Benchmark for ScCu2 (I4/mmm)

Melting point
- measured: 1263 K
- calculated, PBEsol: 1099 K